Calculated properties

Within r²SCAN, with independent particles, BeTa₄Se₄S₄ in F4̄3m is found to have a thin-film extinction coefficient (k) at λ = 193 nm of 2.46, a film RI at 193 nm of 2.58 and a film thickness required to reach an optical density of 3 at 193 nm of 41 nm.
The (111) surface plane of CSe₂ in Cmce was studied in r²SCAN+rVV10, where its surface energy γ equals 0.12 J m⁻².
Mo2O5Cl2 in Cmc21 was studied in r²SCAN, where its calculated density equals 3.45 g/cm3, its energy relative to competing phases equals 10 meV atom⁻¹ and its cohesive energy equals 4.93 eV atom⁻¹.
Within HSE06 with spin-orbit coupling, GeS in R3̄m is found to have an E_g,dir − E_g (HSE06+SOC) of 0.42 eV and an E_g(HSE06) − E_g(HSE06+SOC) of 0.00 eV.
palladium tin oxide (Pd₃SnO₈) in P2/m (temperature: 300) was studied in Boltzmann equation in r²SCAN, where its average κ_L at 300 K (BTE, r2SCAN) equals 42.28 W/m-K, its lattice thermal conductivity along the least conductive direction at 300 K (r2SCAN) equals 12.17 W/m-K, its κ_L,max/κ_L,min (r2SCAN, 300 K) equals 6.7, its mean relative phonon linewidth at 300 K (r2SCAN) equals 0.4 % and its proportion of κ_L due to wave-like phonon tunnelling at 300 K (Boltzmann equation, r2SCAN) equals 0.45 %.
Within r²SCANh, lithium gallium arsenide (LiGaAs₄) in P4₁ is found to have a V/N of 23.7 Å³ per atom.
Within r²SCAN, yttrium indium nitride (Y₃InN₂) in P6₃/mmc is found to have a theoretical VBM–CBM gap of 0.00 eV.
bismuth oxide (Bi₂O₃) in P4̄2₁c was studied in r²SCAN, where its V/N equals 17.4 Å³ per atom. In experiments on Bi2O3 (P-421c), the volume is 16.88 Å³/atom (diffraction).